crystal; space group; system; theory; remark; result; experiment
orthorhombic In3Al2P4Sb; Imm2; -1.6% uniaxial strain parallel to [100]; DFT-r2SCAN; without LO-TO splitting; top optical phonon 417 cm-1; -
orthorhombic MgHg2Zn2S5; Imm2; -; DFT-r2SCAN; without LO-TO splitting; top optical phonon 382 cm-1; -
Zn6S3Se2Te; P3m1; -; DFT (LDA); doubtful: it includes the strain energy of another functional's geometry; energy of formation -0.7 eV/atom; -
hexagonal Sc3CoAl3Ga2; P-62m; -; optB88-vdW; -; volume 17 Å³/atom; -
trigonal HfNbVN3; P312; -; DFT-PBEsol; -; net moment 0.1 μB/atom; -
rhombohedral ScBiO3; R-3; -; DFT-r2SCAN; -; "density 7.287 g/cm³; mean distance to the nearest neighbour 2.133 Å; lattice constant a 5.714 Å; lattice constant c 14.60 Å; mean distance from the Bi site to its 6 nearest neighbours 2.369 Å"; -
orthorhombic GaAsO4; C2221; -; PBE0; -; volume 16 Å³/atom; GaAsO4 (P3121): volume 13.61 Å³/atom (173 K, diffraction)
tetragonal Cs2CdO2; I4/mmm; -; r2SCAN+rVV10; -; volume 28 Å³/atom; -